cubic BTO [Pm-3m], -2% biaxial strain in the (111) plane | DFT (PBE) | average electron effective mass 0.58 m₀ [experimental value: unstrained BaTiO3 (phase not stated): electron mass = 10 m_e (smallest effective mass, slightly oxygen-deficient)]
CaZn2NSb [Pmmm] | DFT (PBEsol) | frequency of the lowest Γ-point optical mode (negative values denote imaginary frequencies) 64.77 cm-1
hcp iridium [P63/mmc] | GFN1-xTB (tight binding) (remark: without LO-TO splitting) | highest optical phonon frequency at Γ 108 cm-1
α-iron(II) sulfate, +2.4% uniaxial strain along [100] | DFT (PBE) (remark: doubtful) | uniaxial stress (+ tensile, − compressive) 1.604 GPa
B1 sodium bromide | HSE06@PBE | computed band-gap energy 5.15 eV [experimental value: band gap = 7.5 eV (NaCl structure, approximate value)]
Cu1 In2 [Fm-3m] | r2SCAN meta-GGA | formation enthalpy -0.07 eV atom⁻¹
Ta2NiS5 (tantalum nickel sulfide), ultrathin sheet | HSE06 hybrid DFT | E_vac − E_VBM 5.72 eV
Zn2SSe [P3m1], +0.8% biaxial strain in the (0001) plane | r2SCAN meta-GGA | hole conductivity effective mass (directional harmonic mean) 0.400 m₀ | ΔE vs. the undeformed cell 1.159 meV atom⁻¹ | mean in-plane stress σ_∥ (positive = tensile) 1.169 GPa
As1 Cu3 S4 [Pmn21], +0.8% biaxial strain in the (001) plane | PBEsol0 | computed band-gap energy 1.66 eV [experimental value: unstrained As1 Cu3 S4 (Pmn21): band gap = 1.24 eV]
ordered InP0.5As0.5 [Cm], +1% uniaxial strain along [100] | DFT (PBE) | longest P–neighbour distance in the first coordination sphere 2.618 Å | average transverse strain -0.260 %
delta′-NbN [P63/mmc], started as NiAs type | DFT (PBE) | density of states within about 0.2 eV of the Fermi energy 0.316 states/eV per atom | mean carrier speed at the Fermi energy 4.014 10⁵ m/s | structural energy difference relative to the P63/mmc form 132.7 meV atom⁻¹
LaYO3 (lanthanum yttrium oxide) [P3m1] | LDA (VWN) | computed band-gap energy 3.96 eV
zincblende cadmium sulphide [F-43m], +2% uniaxial strain along [111] | PBE+D3(BJ) | frequency of the lowest Γ-point optical mode (negative values denote imaginary frequencies) 229.5 cm-1
Fe2 Pd1 [C2/m] | revTPSS (remark: not the ground state) | density of states within about 0.4 eV of the Fermi energy 1.008 states/eV per atom | maximum spin magnetic moment on a single atom 2.377 μ_B
ordered W0.5Mo0.5O3 [P21], +1.5% uniaxial strain along [100] | DFT (PBEsol) (remark: doubtful: the cells may differ in a second way, such as a distortion that only some of them made, so their differences needn't come from the stated change) | average electron effective mass 0.43 m₀
Mo4 N6 Ru1 Zr1 [P3m1], +2% uniaxial strain along [1-100] | DFT (PBE) | c-axis length 16.97 Å | calculated density 8.713 g/cm³ | mean NN distance 2.157 Å | shortest Ru nearest-neighbour distance 2.073 Å | longest Ru–neighbour distance in the first coordination sphere 2.268 Å | average transverse strain -0.553 %